First-principles data

Q: What does PBEsol give for ordered In₀.₅Ga₀.₅N (P4̄m2)?
A: The K_0 is 160 GPa.

Q: What does rigid-ion Morse (force field) give for rocksalt zinc oxide ((111) in-plane biaxial strain of -2%)?
A: The strain energy is 9.491 meV atom⁻¹ and the mean in-plane stress σ_∥ (positive = tensile) is -8.693 GPa.

Q: What does MACE-MPA-0 (machine-learned potential) give for MgTe (F-43m) (at 3 GPa)?
A: The cell volume per atom is 32.0 A^3/atom.
Measurements on MgTe (P63mc) at ambient pressure find a volume of 33.00 Å³/atom (diffraction).

Q: What does GFN1-xTB (tight binding) give for In₂GaN₃ (Pm) (+2.4% axial strain along [010] at fixed cross-section)?
A: The strain energy is 3.585 meV atom⁻¹ and the uniaxial stress (tension positive) is 3.109 GPa.